DFT results

Experiment gives Ru (hcp, P63/mmc) a shear modulus of 173 GPa (298 K, annealed) and a Young's modulus of 422 GPa. PBEsol gives face-centered cubic Ru a density of electronic states g(E) within roughly 0.2 eV on either side of the Fermi level of 1.043 states/eV per atom, an average v$_{F}$ of 6.964 10⁵ m/s, a modulus of rigidity (Hill average) of 208.4 GPa, a Hill Young's modulus E$_{H}$ of 520.0 GPa, an elastic constant C$_{11}$ of 526.0 GPa and an elastic constant C$_{12}$ of 251.9 GPa.

PBEsol predicts that Mn$_{3}$AuZn$_{2}$ (space group Cmmm) has a density of electronic states g(E) within roughly 0.2 eV on either side of the Fermi level of 0.857 states/eV per atom, a spin polarization ratio near the Fermi energy of -56.69 % and a max. atomic spin moment m$_{s}$ of 3.172 μ_B.

PBE predicts that Pt$_{3}$PdGeSi$_{3}$ (space group Pm) (at 16 GPa) has a density of electronic states g(E) within roughly 0.2 eV on either side of the Fermi level of 0.219 states/eV per atom.

PBE gives NbSbI (space group P$\bar{6}$m2) a density of electronic states g(E) within roughly 0.2 eV on either side of the Fermi level of 0.624 states/eV per atom.

PBEsol gives V$_{5}$CN$_{4}$ (space group R$\bar{3}$m) (+2% biaxial strain in the (11-20) plane, other dimensions held) a density of electronic states g(E) within roughly 0.2 eV on either side of the Fermi level of 0.770 states/eV per atom, a strain energy per atom of 16.21 meV/atom and a mean in-plane normal stress in the tension-positive convention of 14.40 GPa.

revPBE gives Mn$_{2}$RhPd (space group P4/mmm) (remark: not the ground state) a density of electronic states g(E) within roughly 0.2 eV on either side of the Fermi level of 0.540 states/eV per atom, an average v$_{F}$ of 3.780 10⁵ m/s, a spin polarization ratio near the Fermi energy of 44.31 % and a max. atomic spin moment m$_{s}$ of 3.802 μ_B.

r2SCAN gives Mn$_{3}$Fe$_{3}$GaGe (space group P4mm) (+0.75% biaxial strain in the (001) plane) a density of electronic states g(E) within roughly 0.2 eV on either side of the Fermi level of 0.717 states/eV per atom, a spin polarization ratio near the Fermi energy of -66.67 % and a max. atomic spin moment m$_{s}$ of 3.019 μ_B.

PBE+D3 gives L12 LaPb$_{3}$ (space group Pm$\bar{3}$m) (remark: doubtful) a density of electronic states g(E) within roughly 0.2 eV on either side of the Fermi level of 0.622 states/eV per atom and an average v$_{F}$ of 5.329 10⁵ m/s.

vdW-DF-cx predicts that SnB$_{2}$CGe (space group Ima2) (at 9 GPa) has a density of electronic states g(E) within roughly 0.2 eV on either side of the Fermi level of 0.170 states/eV per atom.

r2SCAN+D3(BJ) gives InBSb$_{2}$ (space group R3m) a density of electronic states g(E) within roughly 0.2 eV on either side of the Fermi level of 0.170 states/eV per atom and an average v$_{F}$ of 4.295 10⁵ m/s.

PBE predicts that NbMoN$_{2}$ (space group P$\bar{6}$m2) (+6.75% shear strain between [0001] and [1-100]) has a density of electronic states g(E) within roughly 0.2 eV on either side of the Fermi level of 0.418 states/eV per atom, a strain energy per atom of 37.85 meV/atom and a shear stress of 16.97 GPa.

PBEsol gives TiTaGe$_{2}$ (space group Pmm2) a density of electronic states g(E) within roughly 0.2 eV on either side of the Fermi level of 0.451 states/eV per atom and an average v$_{F}$ of 5.715 10⁵ m/s.

PBE gives SrHfZn2 (space group P4/mmm) (+1% uniaxial strain along [001]) a density of electronic states g(E) within roughly 0.2 eV on either side of the Fermi level of 0.607 states/eV per atom, a strain energy per atom of 0.310 meV/atom and a tension-positive uniaxial stress of 0.532 GPa.

SCAN predicts that SnZnTe2 (space group R-3m) has a density of electronic states g(E) within roughly 0.2 eV on either side of the Fermi level of 0.305 states/eV per atom and an average v$_{F}$ of 8.144 10⁵ m/s.

PBEsol predicts that NbZrO$_{4}$ (space group P$\bar{4}$m2) (-1.2% biaxial strain in the (001) plane) has a density of electronic states g(E) within roughly 0.2 eV on either side of the Fermi level of 0.636 states/eV per atom, a strain energy per atom of 6.161 meV/atom and a mean in-plane normal stress in the tension-positive convention of -7.393 GPa.

PBE predicts that TaV$_{2}$NbSi$_{4}$ (space group Pmmm) has a density of electronic states g(E) within roughly 0.2 eV on either side of the Fermi level of 0.623 states/eV per atom.

PBE gives CsCl-type HfRu a density of electronic states g(E) within roughly 0.2 eV on either side of the Fermi level of 0.227 states/eV per atom, an average v$_{F}$ of 7.357 10⁵ m/s, a modulus of rigidity (Hill average) of 96.18 GPa, a Hill Young's modulus E$_{H}$ of 249.0 GPa, an elastic constant C$_{11}$ of 376.0 GPa and an elastic constant C$_{12}$ of 114.5 GPa.

LDA predicts that Ag$_{6}$SiSb (space group Pmm2) has a density of electronic states g(E) within roughly 0.2 eV on either side of the Fermi level of 0.251 states/eV per atom.

LDA predicts that WNbS$_{3}$Te (space group P3m1) has a density of electronic states g(E) within roughly 0.2 eV on either side of the Fermi level of 0.705 states/eV per atom.

SCAN predicts that Ba2RuSnO6 (space group Fm-3m) (under 6 GPa) (remark: doubtful: the run may have ended in a false, metastable or unconverged electronic or spin state) has a density of electronic states g(E) within roughly 0.2 eV on either side of the Fermi level of 0.852 states/eV per atom and a max. atomic spin moment m$_{s}$ of 0.000 μ_B.

r2SCAN predicts that LiRuIn$_{2}$ (space group Fm$\bar{3}$m) (+4.5% biaxial strain in the (110) plane) has a density of electronic states g(E) within roughly 0.2 eV on either side of the Fermi level of 0.498 states/eV per atom and an average v$_{F}$ of 6.410 10⁵ m/s.

WC predicts that Ni5Zn2Al3 (space group P4/mmm) (+1% biaxial strain in the (100) plane) has a density of electronic states g(E) within roughly 0.2 eV on either side of the Fermi level of 0.502 states/eV per atom.

WC gives Ti$_{3}$Ni$_{3}$Al$_{2}$ (space group Pm) (+1% uniaxial strain along [001]) a density of electronic states g(E) within roughly 0.2 eV on either side of the Fermi level of 0.877 states/eV per atom.

When Fe2AlB2 (Cmmm) is measured, the ordered moment is 1 μB (orthorhombic AlFe2B2 type, powder, for Fe, magnetometry). LDA predicts that Fe2AlB2 (space group Cmmm) has a density of electronic states g(E) within roughly 0.2 eV on either side of the Fermi level of 0.543 states/eV per atom, a spin polarization ratio near the Fermi energy of -10.46 % and a max. atomic spin moment m$_{s}$ of 1.203 μ_B.

PBE gives Pt$_{3}$NiGe$_{2}$Si$_{2}$ (space group Pm) a density of electronic states g(E) within roughly 0.2 eV on either side of the Fermi level of 0.282 states/eV per atom.

r2SCAN+rVV10 predicts that ReSTe (space group R3m) (+2% biaxial strain in the (0001) plane, other dimensions held) has a density of electronic states g(E) within roughly 0.2 eV on either side of the Fermi level of 0.880 states/eV per atom and an average v$_{F}$ of 2.565 10⁵ m/s.

r2SCAN gives CoAl$_{3}$ (space group Pm$\bar{3}$m) (+3% uniaxial strain along [111]) a density of electronic states g(E) within roughly 0.2 eV on either side of the Fermi level of 0.340 states/eV per atom, a strain energy per atom of 6.711 meV/atom and a tension-positive uniaxial stress of 5.402 GPa.

PBE+D3 predicts that CuZnCl4 (space group P-4m2) (-2.25% biaxial strain in the (001) plane, other dimensions held) has a density of electronic states g(E) within roughly 0.2 eV on either side of the Fermi level of 0.404 states/eV per atom, a spin polarization ratio near the Fermi energy of -90.12 % and a max. atomic spin moment m$_{s}$ of 0.481 μ_B.

PBEsol predicts that cubic perovskite BaMoO$_{3}$ (space group Pm$\bar{3}$m) has a density of electronic states g(E) within roughly 0.2 eV on either side of the Fermi level of 0.368 states/eV per atom.

PBE predicts that PtSiCSn (space group P3m1) (at 9 GPa) has a density of electronic states g(E) within roughly 0.2 eV on either side of the Fermi level of 0.300 states/eV per atom.

PBE predicts that Pb$_{2}$ZrNbO$_{6}$ (space group P4/mmm) (+1% uniaxial strain along [001]) has a density of electronic states g(E) within roughly 0.2 eV on either side of the Fermi level of 0.351 states/eV per atom, a strain energy per atom of 0.993 meV/atom and a tension-positive uniaxial stress of 2.409 GPa.

rev-vdW-DF2 predicts that TaInF$_{5}$ (space group Immm) (remark: doubtful) has a density of electronic states g(E) within roughly 0.2 eV on either side of the Fermi level of 0.553 states/eV per atom.